Simulation summary

2H-MoS2 (space group P63/mmc) (temperature: 300) was studied in HSE06+D3, where its lattice thermal conductivity in its best direction at 300 K by the Boltzmann equation in HSE06 equals 112.40 W/(m K), its mean lattice thermal conductivity with one isotope of each element at 300 K by the Boltzmann equation in HSE06 equals 95.12 W/(m K), its share of the heat-carrying phonons' scattering that is by four-phonon collisions at 300 K by the Boltzmann equation in HSE06 equals 2.2 %, its free path beyond which half of the heat is carried at 300 K by the Boltzmann equation in HSE06 equals 161.0 nm, its lattice thermal conductivity along a at 300 K by the Boltzmann equation in HSE06 equals 112.40 W/(m K) and its lattice thermal conductivity along b at 300 K by the Boltzmann equation in HSE06 equals 112.40 W/(m K). Experiment gives it a thermal conductivity of 110 W/(m K) (in the basal plane, 295 K, time-resolved magneto-optic Kerr effect).